crystal, symmetry, system, theory, remark, result, expt.
BaSrTi2O6, "I4mm, #107", -, DFT (PBEsol), -, a-axis length 5.564 Å; lattice parameter c 7.961 Å; crystal density 5.614 g cm⁻³; mean nearest-neighbour distance 2.082 Å; minimum first-shell distance around Ba 2.760 Å; first-shell Ba bond distance (max.) 2.837 Å, -
Ag2Cu2TeO6, "C2/m, #12", using the Na2Cu2TeO6 cell parameters, DFT (PBEsol), -, mean nearest-neighbour distance 2.021 Å; average distance from the Ag site to its 6 nearest neighbors 2.403 Å, -
cubic perovskite CsCaCl3, Pm-3m, -1.5% biaxial strain in the (110) plane, DFT (PBE), -, crystal density 2.896 g cm⁻³; mean nearest-neighbour distance 2.929 Å; minimum first-shell distance around Ca 2.691 Å; first-shell Ca bond distance (max.) 2.728 Å; lattice strain perpendicular to the (110) planes 1.163 %, unstrained CsCaCl3 (Pm-3m): density 2.9 g/cm³
GaYBi2, "P3m1, #156", -, DFT (PBE), doubtful, density of states within about 0.2 eV of the Fermi energy 0.076 states/eV per atom, -
KTaO3, "Cmcm, #63", -, hybrid DFT (HSE06), -, calculated smallest direct gap 5.665 eV, "KTaO3 (Pm-3m): smallest direct gap 4.15 eV (295 K, spectroscopic ellipsometry)"
HfTiGe2O8, I-4, -, DFT (PBEsol), doubtful, electron effective mass m* 5.66 m_0, -
Mo4SSe5Te2, "P3m1, #156", +1.6% (0001) biaxial strain, PBE0@PBE, -, calculated bandgap 1.35 eV, -
InBPSb, "P3m1, #156", -, PET-MAD-S 1.6 (machine-learned potential), -, E_f 0.03 eV per atom, -
Cs4CdNi3F12, R-3m, +3.6% biaxial strain in the (0001) plane, LAK, -, maximum spin magnetic moment on a single atom 1.768 μ_B, -
GeSnSe4, -, "nanosheet, biaxial strain ε∥ = +0.8%", DFT-LDA, -, ionization potential 5.96 eV, -
Co3NiSi8, "Cmmm, #65", +4.5% uniaxial deformation along [100], GFN1-xTB (tight binding), -, total energy per atom referenced to zero strain 10.36 meV/atom; uniaxial stress σ (positive in tension) 5.408 GPa, -
1T-SnSSe, -, -, DFT-LDA, -, E_f -0.40 eV per atom, -
BaCaTi2O6, "P4/mmm, #123", -2% uniaxial deformation along [001], DFT (PBEsol), -, total energy per atom referenced to zero strain 4.573 meV/atom; uniaxial stress σ (positive in tension) -6.186 GPa, -
CsCl-type MgAu, -, -, DFT (PBE), -, density of states within about 0.2 eV of the Fermi energy 0.280 states/eV per atom; average electron speed at the Fermi level 12.98 10⁵ m/s; shear modulus (VRH average) 30.73 GPa; Hill-averaged Young's modulus 82.01 GPa; second-order elastic constant C11 102.4 GPa; second-order elastic constant C12 72.54 GPa, -
NbP, P-6m2, -, DFT (PBE), -, cell volume per atom 16.1 Å³ per atom, -
GeCrTe3, R-3, -2% biaxial strain in the (0001) plane, PBE+D3(BJ), -, lattice strain perpendicular to the (0001) planes 2.091 %, -